{"formula": "GeBi2Te4", "sg": "R-3m, #166", "case": "ultrathin sheet, 1L", "xc": "HSE03", "electron affinity χ [eV]": 4.18}
{"formula": "Y2O3(0001) slab", "sg": "R-3c, #167", "case": "slab thickness = 10.1 Å", "observed": "Y2O3 (Ia-3): electron affinity 1.84 eV", "xc": "LDA", "electron affinity χ [eV]": 0.79}
{"formula": "Al2In2BAs5(010) slab", "sg": "Cm, #8", "case": "slab thickness = 7.9 Å", "xc": "LDA", "electron affinity χ [eV]": 4.36}
{"formula": "InGaS3", "sg": "R32", "case": "(10-10) surface, 7.3 Å film", "xc": "PBEsol", "surface formation energy [J/m²]": 0.12}
{"formula": "antifluorite Li2Te(111) slab", "case": "slab thickness = 3.7 Å", "xc": "HSE06@PBE", "theoretical minimum vertical band gap [eV]": 3.750}
{"formula": "Pd2Ni3", "sg": "Immm", "xc": "PBEsol", "V/N [Å^3/atom]": 12.3}
{"formula": "AgP2BiSe6", "sg": "R-3", "observed": "volume 25.30 Å³/atom (293 K, diffraction)", "xc": "r2SCAN+D3(BJ)", "V/N [Å^3/atom]": 25.6}
{"formula": "GeSi2N4", "sg": "R3m, #160", "xc": "PW91", "remark": "doubtful: it includes the strain energy of another functional's geometry", "ΔEf [eV atom⁻¹]": -0.74}
{"formula": "Ce2NAs(11-20) slab", "sg": "R-3m, #166", "case": "slab thickness = 5.6 Å", "xc": "PBEsol", "remark": "doubtful", "density of states N(E) averaged over approximately EF ± 0.2 eV [states/eV per atom]": 3.006}
{"formula": "hcp Pd(10-10) slab", "case": "slab thickness = 9.4 Å", "xc": "r2SCAN", "density of states N(E) averaged over approximately EF ± 0.4 eV [states/eV per atom]": 1.444}
{"formula": "Al4In4S3Se5", "sg": "Pm, #6", "xc": "PET-OMAD-S+D3(BJ) (machine-learned potential)", "ΔEf [eV atom⁻¹]": -0.58}
{"formula": "ScKO2(11-20) slab", "sg": "R-3m, #166", "case": "slab thickness = 7.9 Å", "xc": "PBEsol", "remark": "doubtful: it includes the strain energy of another functional's geometry", "surface formation energy [J/m²]": 1.20}
{"formula": "B4 MgO(11-20) slab", "case": "slab thickness = 5.0 Å", "observed": "MgO (Fm-3m): electron affinity 1.2 eV", "xc": "revPBE+D3(BJ)", "electron affinity χ [eV]": 2.29}
{"formula": "AlGaSb2", "sg": "Cm, #8", "case": "neutral Ga-site vacancy, 32-atom supercell at -1% equibiaxial strain parallel to (11-20), pure elements as reservoirs", "xc": "LDA", "remark": "doubtful: it includes the strain energy of another functional's geometry", "energy of formation [eV]": 2.33}
{"formula": "WTiO4(100) slab", "sg": "I-4m2, #119", "case": "slab thickness = 7.8 Å", "xc": "AM05", "workfunction [eV]": 3.63}
{"formula": "SnGeO4", "sg": "I4_1/a, #88", "case": "In at the Ge position, 25% In substitution", "xc": "B3LYP", "theoretical widest DOS gap near the Fermi level EF [eV]": 1.892, "theoretical HOMO-LUMO energy gap ΔEHL [eV]": 0.000}
{"formula": "GaAlAs2", "sg": "P2/m", "case": "Ge substituting for As (next to 1 Al, 1 As and 2 Ga), 1 in 16", "xc": "PBEsol", "theoretical HOMO-LUMO energy gap ΔEHL [eV]": 0.000}
{"formula": "beta-TaNO", "sg": "P21/c", "case": "(001) surface, 10.1 Å film", "xc": "PBE", "remark": "doubtful: it includes the strain energy of another functional's geometry", "surface formation energy [J/m²]": 1.49}
{"formula": "Ge2BiSbSe5", "sg": "Cm, #8", "xc": "PET-MAD-S 1.6 (machine-learned potential)", "highest Γ-point phonon frequency of the simulation cell [1/cm]": 199.6}
{"formula": "α-FeF3", "case": "neutral Li interstitial defect, 32-atom supercell at +1.5% (0001) epitaxial strain", "xc": "PBE", "remark": "doubtful", "net magnetic moment of the simulation cell (spin only) [Bohr magnetons]": 0.043, "maximum site-projected spin moment [Bohr magnetons]": 3.798}
{"formula": "Zn2CdO3", "sg": "Cm, #8", "xc": "HSE06", "theoretical energy band gap [eV]": 1.73}
{"formula": "W3MoS8", "sg": "Imm2, #44", "case": "neutral W-site vacancy (site 1 of 2), 24 atoms/cell", "xc": "PBE+D3(BJ)", "mean outward relaxation of the nearest neighbours around the defect [Å]": -0.014, "maximum host-atom displacement [Å]": 0.045}
{"formula": "Hf2TiS6", "sg": "C2/m", "case": "sheet, 1 layer", "xc": "rev-vdW-DF2", "electron affinity χ [eV]": 5.76}
{"formula": "Ta2V3CN4", "sg": "I4/mmm", "xc": "PET-MAD-S 1.6 (machine-learned potential)", "ΔEf [eV atom⁻¹]": -1.02}
{"formula": "AlGaO3", "sg": "R-3, #148", "case": "neutral Al-site vacancy, 40 atoms/cell", "xc": "PBE", "net magnetic moment of the simulation cell (spin only) [Bohr magnetons]": 3, "maximum site-projected spin moment [Bohr magnetons]": 0.249}
{"formula": "TiZrSe4", "sg": "P2/m, #10", "case": "La at the Zr position, +2.4% biaxial strain in the (100) plane, 1/4 doping", "xc": "PBE+D3(BJ)", "density of states N(E) averaged over approximately EF ± 0.4 eV [states/eV per atom]": 0.229}
{"formula": "NiSi2P3", "sg": "Imm2", "xc": "r2SCAN", "remark": "doubtful: it includes the strain energy of another functional's geometry", "ΔEf [eV atom⁻¹]": -0.32}
{"formula": "ZnCdTi2O6", "sg": "R3", "xc": "PBEsol", "transverse elastic wave velocity in the polycrystal [km/s]": 3.100, "elastic-constant Debye temperature TD [K]": 467.4}
{"formula": "InN", "sg": "F-43m", "case": "(110) surface, 8.9 Å film", "xc": "CHGNet 0.3.0 (machine-learned potential)", "surface formation energy [J/m²]": 0.71}
{"formula": "Sb2SeTe2", "sg": "R3m, #160", "case": "ultrathin sheet, 1L", "observed": "bulk Sb2SeTe2 (alloy, R-3m): band gap 0.24 eV (300 K, infrared transmission)", "xc": "LDA", "theoretical energy band gap [eV]": 0.81}
{"formula": "CoPtOSe(11-20) slab", "sg": "R3m, #160", "case": "slab thickness = 4.7 Å", "xc": "revPBE", "workfunction [eV]": 4.76}
{"formula": "LuCoTeSe", "sg": "P3m1", "case": "(11-20) surface, 5.6 Å film", "xc": "LDA", "workfunction [eV]": 4.05}